Computed values

- SiC (R3̄m): r2SCAN+rVV10 atomic volume 11 Å³ per atom [lab value: SiC (51-layer polytype, R3m): volume = 10.34 Å³/atom (diffraction)]
- Mo₂VN₃ (Pmn2₁): r2SCAN meta-GGA atomic volume 10 Å³ per atom
- BiPdCo₂ (P4/nmm): r2SCAN+rVV10 atomic volume 18 Å³ per atom
- Sc2SnGe (P21/m): r2SCAN meta-GGA atomic volume 21 Å³ per atom
- FeAlBO4 (Pnma): r2SCAN+U atomic volume 9 Å³ per atom
- Ga₃PdV₄ (P4̄m2): DFT (PBEsol) atomic volume 14 Å³ per atom
- SrGe2VO6 (C2/c): HSEsol atomic volume 12 Å³ per atom
- BeZnMgO₃ (Cmc2₁): r2SCAN meta-GGA atomic volume 9 Å³ per atom